Computed values

Q: What does WC give for InTlBi<sub>2</sub> (I-42d, no. 122)?
A: The theoretical band gap is 0.00 eV.

Task: estimate the PBEsol result for BeCd<sub>2</sub>STe<sub>2</sub> (Cm, no. 8).
Answer: hole mass (harmonic mean over directions) 0.248 m_e, shear modulus (Hill average) 21.30 GPa, Young's modulus (Hill average) 56.32 GPa, Poisson's ratio (Hill average) 0.322 and longitudinal speed of sound in a polycrystal 3.859 km/s

Q: What does optB88-vdW give for Ca2BiSb2 (Immm)?
A: The density of states within about 0.2 eV of the Fermi level is 0.449 states/eV per atom, the shear modulus (Hill average) is 16.44 GPa, the Young's modulus (Hill average) is 43.52 GPa, the Poisson's ratio (Hill average) is 0.323, the longitudinal speed of sound in a polycrystal is 3.348 km/s and the transverse speed of sound in a polycrystal is 1.710 km/s.

Task: estimate the HSE06 result for Ca<sub>2</sub>RuH<sub>6</sub> (Fm-3m, no. 225).
Answer: theoretical band gap 3.86 eV

Q: What does HSE06 give for Mg<sub>2</sub>Pd<sub>3</sub>Sb (P-3m1, no. 164) (-2.4% biaxial strain in the (0001) plane)?
A: The theoretical band gap is 0.00 eV.

Q: What does HSE06 give for Ti<sub>6</sub>AgSb<sub>2</sub> (P-62m, no. 189)?
A: The formation energy is -0.26 eV/atom.

Task: estimate the r²SCAN+rVV10 result for HfPt<sub>2</sub>S<sub>3</sub>Se<sub>3</sub> (P3m1, no. 156).
Answer: hole mass (harmonic mean over directions) 0.356 m_e

Task: estimate the HSE06 result for Cu2Ge2STe3 (R3m).
Answer: volume 21.5 Å³/atom

Task: estimate the SevenNet-0+D3(BJ) (machine-learned potential) result for LaNbSe<sub>4</sub> (P2/c, no. 13) (remark: without LO-TO splitting).
Answer: highest zone-center phonon 259 cm-1

Q: What does GFN1-xTB (tight binding) give for BAl<sub>3</sub>P<sub>3</sub>As (Pmm2, no. 25) (remark: without LO-TO splitting)?
A: The highest zone-center phonon is 581 cm-1.

Task: estimate the BEEF-vdW result for WRuCo2 (P4/mmm).
Answer: formation energy 0.00 eV/atom

Task: estimate the MS0 result for HgMg3TeSe3 (R3m).
Answer: electron effective mass 0.17 m_e

Q: What does HSE06 give for CaGa<sub>2</sub>S<sub>3</sub>Se (P1, no. 1)?
A: The formation energy is -1.19 eV/atom.

Q: What does PBEsol give for Ti<sub>3</sub>In<sub>2</sub> (R-3m, no. 166)?
A: The bulk modulus is 109 GPa.

Task: estimate the rSCAN result for Os2O5 (C2/m) (remark: doubtful: it includes the strain energy of another functional's geometry).
Answer: formation energy -0.93 eV/atom

Q: What does PBEsol give for ScAgGa (P-6m2, no. 187)?
A: The resistivity times mean free path, ρλ (mean over directions) is 10.13 10⁻¹⁶ Ω m², the resistivity times mean free path, ρλ (in the basal plane) is 15.39 10⁻¹⁶ Ω m², the resistivity times mean free path, ρλ (along c) is 6.016 10⁻¹⁶ Ω m², the Poisson's ratio (Hill average) is 0.273, the longitudinal speed of sound in a polycrystal is 4.879 km/s and the transverse speed of sound in a polycrystal is 2.724 km/s.

In the lab, Nb3Rh (Pm-3n) shows a volume of 16.73 Å³/atom (diffraction).
Task: estimate the PBEsol result for Nb<sub>3</sub>Rh (Fm-3m, no. 225).
Answer: volume 16.3 Å³/atom

Q: What does HSE06 give for Hf2V3Pt (R-3m) (remark: without LO-TO splitting)?
A: The highest zone-center phonon is 322 cm-1.

Q: What does PBEsol+SOC give for LaCoNiAs<sub>2</sub> (I-4m2, no. 119) (-3% uniaxial strain along [001], other dimensions held)?
A: The density of states within about 0.2 eV of the Fermi level is 0.826 states/eV per atom, the largest spin moment on one atom is 0.388 μB and the largest orbital moment on one atom, in size is 0.053 μB.

Q: What does PBEsol give for In<sub>7</sub>NP<sub>3</sub>As<sub>3</sub> (R3m, no. 160)?
A: The lowest optical phonon at the zone centre (negative if imaginary) is 25.86 cm⁻¹.

Task: estimate the r2SCAN result for CaNi2P2 (I4/mmm).
Answer: density of states within about 0.2 eV of the Fermi level 0.423 states/eV per atom

Task: estimate the PBEsol result for Ta<sub>4</sub>V<sub>3</sub> (P6/mmm, no. 191).
Answer: density of states within about 0.2 eV of the Fermi level 1.037 states/eV per atom, shear modulus (Hill average) 62.75 GPa, Young's modulus (Hill average) 170.9 GPa, elastic constant C11 273.8 GPa, elastic constant C12 174.9 GPa and elastic constant C13 153.4 GPa

Task: estimate the PET-OMat-S (machine-learned potential) result for AgHg<sub>2</sub>BSe<sub>4</sub> (I-4, no. 82).
Answer: lowest optical phonon at the zone centre (negative if imaginary) 19.38 cm⁻¹

Q: What does PBEsol give for Be2Sn2P3Bi (C2)?
A: The shear modulus (Hill average) is 41.15 GPa, the Young's modulus (Hill average) is 102.6 GPa, the Poisson's ratio (Hill average) is 0.247, the longitudinal speed of sound in a polycrystal is 4.798 km/s, the transverse speed of sound in a polycrystal is 2.782 km/s and the elastic Debye temperature is 329.2 K.

Task: estimate the HSE06 result for MgTiN<sub>2</sub> (R-3m, no. 166) (at 3 GPa).
Answer: volume 9.5 Å³/atom

Task: estimate the PET-OMat-S (machine-learned potential) result for aluminum monosulfide (Pnnm, no. 58).
Answer: volume 23.7 Å³/atom

Task: estimate the HSE06 result for ZrTi<sub>2</sub>B<sub>6</sub> (R-3m, no. 166).
Answer: bulk modulus 263 GPa

Q: What does PBEsol give for Sc<sub>2</sub>ZnSiO<sub>6</sub> (R3, no. 146)?
A: The static dielectric constant is 18.3.

Task: estimate the HSE06+BSE result for TlKCl2 (R-3m).
Answer: refractive index at 589 nm with excitons 2.027

Q: What does PBEsol give for HfSiO4 (I41/amd)?
A: The bulk modulus is 235 GPa.

Q: What does optB88-vdW give for ScRhSe (F-43m, no. 216)?
A: The volume is 19.2 Å³/atom.

Q: What does r2SCAN give for LaPdCo<sub>4</sub> (Cmmm, no. 65)?
A: The formation energy is -0.20 eV/atom.